Computed values

SrO (strontium oxide) (space group P63/mmc), started as wurtzite by GGA-PBEsol -> theoretical direct band gap 2.609 eV; vs experiment: SrO (Fm-3m): smallest direct gap = 5.79 eV (at X, at an unstated temperature, by optical measurements, on a single crystal)
Cu2ScAlS4 (space group I-42m) by PET-OMat-S (machine-learned potential) -> lowest q = 0 optical phonon frequency ν_opt (minus sign if imaginary) 66.95 cm⁻¹
zinc-blende gallium nitride, +2.4% biaxial strain in the (110) plane by GGA-PBEsol -> volume 11.8 A^3/atom; vs experiment: unstrained GaN (P63mc): volume = 11.52 Å³/atom (diffraction)
LiAuH2 (space group R-3m) by HSE -> volume 10.8 A^3/atom
SnGe7 (space group P3m1) by AM05 (remark: doubtful: it includes the strain energy of another functional's geometry) -> E_f 0.04 eV per atom
BaSrMgMoO6 (space group F-43m) by DD-r2SCANH -> theoretical band gap 4.21 eV
Rb2K3NaO2Te (space group Pmm2) by r²SCAN (remark: without LO-TO splitting) -> ω_max(Γ) 427 cm⁻¹
InGa3Al2As6 (space group Pmm2), on the lattice of InGa3Al2P6 by r²SCAN -> ⟨d_NN⟩ 2.378 Å, avg. NN distance at the As site (4 neighbors) 2.397 Å
BaCaPbBi (space group Pmmm) by PET-OMAD-S (machine-learned potential) (remark: without LO-TO splitting) -> ω_max(Γ) 138 cm⁻¹
NaLa2TaS4O2 (space group P1) by AM05 (remark: doubtful) -> electron band mass 0.94 m_e
CdRh2Al (space group Fm-3m) by PET-OMAD-S (machine-learned potential) (remark: without LO-TO splitting) -> ω_max(Γ) 259 cm⁻¹
BaFeCoP2 (space group I-4m2) by HSE -> bulk modulus B 103 GPa